Computed values

CaCuO2 (Cmmm) by r2SCAN meta-GGA → electronic density of states near the Fermi level (within about 0.2 eV) 0.273 states/eV per atom, shear modulus (VRH average) 48.63 GPa, polycrystalline Young's modulus (Hill) 129.6 GPa, Poisson's ratio from the Hill-averaged bulk and shear moduli 0.333, isotropic aggregate VP 6.349 km s⁻¹, transverse wave speed cT in a polycrystalline solid 3.177 km s⁻¹
CrNi2S4 (P-1), keeping the CrV2S4 lattice by GGA-PBEsol → electronic density of states near the Fermi level (within about 0.4 eV) 0.679 states/eV per atom, largest atomic spin magnetic moment 1.857 μ_B
MnBi2O6 (P-31m) by GGA-PBEsol (remark: not the ground state) → magnetic moment per atom 0.30 Bohr magnetons per atom
AuHg2GaTe4 (I-42m) by GGA-PBEsol → calculated energy band gap 0.00 eV
Ta4V6GeSi (P-3m1), -1% isotropic strain within the (0001) plane by r2SCAN meta-GGA → lattice constant a 4.897 Å, unit cell dimension c 8.434 Å, D_calc 10.71 g/cc, average nearest-neighbour interatomic distance 2.575 Å, shortest center-to-vertex distance in the V coordination polyhedron 2.379 Å, distance from V to its farthest first-shell neighbor 2.577 Å
Ga3As2Sb (P31m) by GGA-PBEsol → E_form -0.22 eV/atom
Hf2Ti2Mn3Ir (Pmmm), -0.8% isotropic strain within the (100) plane by PBEsol+DMFT → largest screened d-shell local moment in the paramagnetic phase 0.464 μ_B, largest instantaneous d-shell magnetic moment 1.935 μ_B, effective mass enhancement 1.409
Na2AgBiS4 (P4/n), P-4 configuration, 33% heteroatomic pairs by PBE0 (remark: doubtful: it includes the strain energy of another functional's geometry) → energy relative to the I-4 ordering 79.91 meV/atom
wurtzite-derived Mg2PN3, under uniaxial strain of +1.2% in the [010] direction by HSE06 hybrid DFT → calculated energy band gap 5.06 eV; vs measured: unstrained Mg2PN3 (Cmc21): band gap 5.3 eV (powder, N K-edge X-ray emission and absorption spectroscopy)
CoPd (Pmma), -3% isotropic strain within the (001) plane by MEAM (force field) → atomic volume 12.3 A^3/atom
Ca2ScTaO6 (P4/mmm) by MS2 (remark: doubtful) → electron band mass 0.43 m_0
Mg6TiSe8 (Fm-3m) by SevenNet-l3i5 (machine-learned potential) (remark: without LO-TO splitting) → ω_max(Γ) 292 1/cm
Cu2HgSnTe4 (C2) by BLYP → energy relative to the I-42m ordering 2.936 meV/atom
ZrW2AlC4 (C2/m) by BLYP → electronic density of states near the Fermi level (within about 0.2 eV) 0.326 states/eV per atom
YRhC (P4_2/mmc) by HSE12s → calculated energy band gap 0.00 eV
HfTi3Sn2 (P-6m2) by DFT-LDA → electronic density of states near the Fermi level (within about 0.4 eV) 0.945 states/eV per atom
AgTlGeF6 (F-43m) by r2SCAN+rVV10 → calculated direct gap Eg,dir 3.461 eV
NaTlO (Pmmn) by B3LYP → calculated energy band gap 1.48 eV
Rb2InBiCl6 (R3) by MACE-MPA-0 (machine-learned potential) → minimum optical phonon frequency ω_min at the Γ point (imaginary modes negative) 43.99 1/cm
ZrMnRhGe (F-43m) by HSE06 hybrid DFT → calculated direct gap Eg,dir 1.562 eV, shear modulus (VRH average) 105.5 GPa, polycrystalline Young's modulus (Hill) 269.1 GPa, second-order elastic constant C11 336.9 GPa, second-order elastic constant C12 130.5 GPa, second-order elastic constant C44 107.1 GPa
Pt5Ru2Al7 (Cmmm) by BEEF-vdW → calculated energy band gap 0.00 eV
Ni2AuCuSn4 (P-3m1) by r2SCAN meta-GGA → E_form -0.15 eV/atom
YbFeIn2 (Cmcm) by GGA-PBEsol → electronic density of states near the Fermi level (within about 0.2 eV) 1.656 states/eV per atom, spin polarisation of the electronic states near the Fermi level -55.12 %, largest atomic spin magnetic moment 2.088 μ_B
LaRh2O6 (P-31m), -1.2% biaxial strain in the (10-10) plane by MACE-MPA-0 (machine-learned potential) → atomic volume 13.5 A^3/atom
RuCuAl (Imma) by PET-OMat-S (machine-learned potential) (remark: without LO-TO splitting) → ω_max(Γ) 540 1/cm
KAg3ZrSe2S2 (Cmm2), +3% isotropic strain within the (001) plane by r2SCAN meta-GGA → electron band mass 0.32 m_0
Ba3Ga4Si2 (C2/m) by SevenNet-l3i5 (machine-learned potential) (remark: without LO-TO splitting) → ω_max(Γ) 252 1/cm
BaAl2Ga2O7 (P6_3/m) by RS-DDH → calculated energy band gap 7.02 eV
Sb4MnSe8 (R-3m) by GGA-PBEsol → magnetic moment per atom 0.29 Bohr magnetons per atom
Pd3InSn2 (P-6m2) by SOGGA11 → electronic density of states near the Fermi level (within about 0.2 eV) 0.480 states/eV per atom, shear modulus (VRH average) 35.57 GPa, polycrystalline Young's modulus (Hill) 95.64 GPa, second-order elastic constant C11 151.1 GPa, second-order elastic constant C12 90.92 GPa, second-order elastic constant C13 67.42 GPa
Zn2P2O7 (P21/c) by PBEsol+U → electron band mass 0.41 m_0
ZnAs2F12 (P-1), at 1.5 GPa by optB88-vdW (remark: doubtful) → mh* (harmonic average over directions) 4.849 m_0